Simulation summary

Crystal  Case  Theory  Atomic volume [A^3/atom]  measured
defect chalcopyrite HgAl₂Se₄  under 2 GPa  optB88-vdW  25.3  HgAl2Se4 (I-4) at ambient pressure: volume 24.99 Å³/atom (diffraction)